DFT results

Within r2SCANh, NaInSe2 [R-3m] is found to have a volume of 23.9 Å³/atom. Experiment gives NaInSe2 (R-3m) a volume of 23.79 Å³/atom (diffraction).